According to r2SCANh, CdInGaGeN₄ in Pc has a calculated direct gap Eg^dir of 1.79 eV, a calculated band gap with SOC of 1.79 eV, a D_calc of 6.74 g/cc and an energy relative to the most stable decomposition products of 15 meV/atom. At the DFT-r2SCAN level, Ba₂SrO₃ in Immm shows a calculated direct gap Eg^dir of 2.58 eV. According to DFT-HSE06, K₄(O₂)Cl₂ in I4/mmm has a calculated direct gap Eg^dir of 3.52 eV. According to DFT-HSE06, LiCuAsP₃ in P-1 has a calculated direct gap Eg^dir of 1.62 eV. According to PBE0, LuMgF₅ in P2₁/c has a calculated direct gap Eg^dir of 10.02 eV, a D_calc of 5.28 g/cc and an energy relative to the most stable decomposition products of 56 meV/atom. At the r2SCAN+rVV10 level, Zn₂InPSe₂ in Imm2 shows a calculated direct gap Eg^dir of 1.35 eV. According to DFT-HSE06, Bi2MgTe4 in R-3m has a calculated direct gap Eg^dir of 1.21 eV. According to DFT-HSE06, stannite-type Cu₂ZnGeSe₄ has a calculated direct gap Eg^dir of 0.81 eV and a calculated band gap with SOC of 0.72 eV. As measured, Cu2ZnGeSe4 (phase not stated) has a band gap of 1.63 eV (direct). As measured, Cu2ZnGeSe4 (I-4) has a band gap of 1.38 eV (powder, diffuse reflectance).